Calculated properties

| formula | symmetry | system | functional | remark | result | measured |
|---|---|---|---|---|---|---|
| AlInGa₆As₈ | I4̄2m | - | DFT-PBEsol | - | calculated band gap 0.7 eV | - |
| MoRuN₂ | Pnnm | (100) surface, 7.4 Å slab | DFT-PBE | - | calculated band gap 0.0 eV | - |
| VPdNi | Imm2 | - | DFT-PBE | - | volume 13 Å³/atom | - |
| ScTaO₄ | Cmmm | - | DFT-PBEsol | - | mean electronic relative permittivity 5.354; long-wavelength refractive index (mean over directions) 2.314 | - |
| galena (PbS) | Fm-3m | - | DFT-r2SCAN | - | volume 26 Å³/atom | volume 25.86 Å³/atom (120 K, diffraction) |
| LiAgCl₂ | Pmn2₁ | neutral H interstitial (Hᵢ), 32-atom supercell at +0.5% (001) epitaxial strain | DFT-PBE | - | net spin moment of the cell 1 μB; largest spin moment on one atom 0.151 μB | - |
| GaAl₄As₃Sb₂ | R3m | (112̄0) surface, 8.3 Å slab | DFT-PBEsol | - | ionization energy 5.1 eV | - |
| wurtzite CdS | - | neutral Cd vacancy (V_Cd), supercell size: 36 atoms | r²SCANh | - | calculated widest gap near the Fermi level 1.828 eV; calculated gap between filled and empty levels 0.194 eV; net spin moment of the cell 2 μB; largest spin moment on one atom 0.206 μB | undoped CdS (P63mc): band gap 2.42 eV (bulk) |
| FeCoB | Fmmm | substitutional C on the B site (C_B), 25% C-doped | DFT-PBE | - | density of states within about 0.4 eV of the Fermi level 0.881 states/eV per atom; spin polarisation near the Fermi level -37.95 %; net spin moment of the cell 12.01 μB; largest spin moment on one atom 2.075 μB | - |
| CoNiGeSi | P2₁/m | (010) surface, 9.8 Å slab | DFT-PBEsol | - | work function 4.7 eV | - |
| ZrO₂ | P4₂/nmc | neutral Zr vacancy (V_Zr), supercell size: 48 atoms | DFT-r2SCAN | - | net spin moment of the cell 4 μB; largest spin moment on one atom 0.746 μB | - |
| Li₄Ga₂AlInO₈ | C2 | - | PBE+D3(BJ) | - | hole mass (harmonic mean over directions) 1.761 m_e | - |
| InAuNiSn | P3m1 | - | DFT-PBEsol | - | lattice constant a 4.127 Å; lattice constant c 5.207 Å; density 10.57 g/cm³; mean distance to the nearest neighbour 2.612 Å; shortest distance between two atoms 2.596 Å | - |
| Li₄PdCdIn₂ | R3m | neutral Cd on the Li site (Cd_Li) (site 2 of 4), 32-atom cell, μ_i = μ_i(pure element) | LAK | doubtful: it includes the strain energy of another functional's geometry | defect formation energy 0.3 eV | - |
| In2SeS | R3m | sheet, 2 layers | DFT-HSE06 | - | electron affinity 4.2 eV | - |
| GaAl4P3As2 | Imm2 | - | DFT-PBE | - | lowest optical phonon at the zone centre (negative if imaginary) 81.89 cm⁻¹ | - |
| Ta₃Hf₃Sb₂ | Pmm2 | - | vdW-DF | - | density of states within about 0.4 eV of the Fermi level 1.012 states/eV per atom | - |
| Al₃BN₄ | Cmc2₁ | substitutional Ge on the B site (Ge_B), substituted fraction x = 1/8 | DFT-PBE | - | substitution energy 3.2 eV | - |
| CSi₃ | P3m1 | - | DFT (LDA) | - | density of states within about 0.2 eV of the Fermi level 0.243 states/eV per atom; mean Fermi velocity 5.406 10⁵ m/s | - |
| InGaPAs | P3m1 | neutral Ga-on-In antisite, 36-atom cell, from the pure elements | DFT-PBE | - | defect formation energy -0.3 eV | - |
| MnFe₆ | C2/m | (001) surface, 11.3 Å slab | DFT-PBE | doubtful | mean distance to the nearest neighbour 2.440 Å; distance between the film's outermost nuclei 10.52 Å; shortest distance between two atoms 2.393 Å | - |
| InS | P6̄m2 | 2D form, 4L | PBE+D3(BJ) | - | calculated smallest direct gap 1.075 eV | bulk InS (Pnnm): smallest direct gap 2.44 eV (single crystal, 300 K, optical measurements) |
| rutile WO2 | P42/mnm | - | DFT-PBEsol | - | energy of formation -2.0 eV/atom | WO2 (P21/c): formation enthalpy -563 kJ/mol (298 K) |
| ZrSiC₂ | R3m | neutral Si vacancy (V_Si), supercell size: 28 atoms | DFT-HSE06 | - | calculated gap between filled and empty levels 0.000 eV; net spin moment of the cell 2 μB; largest spin moment on one atom 0.269 μB | - |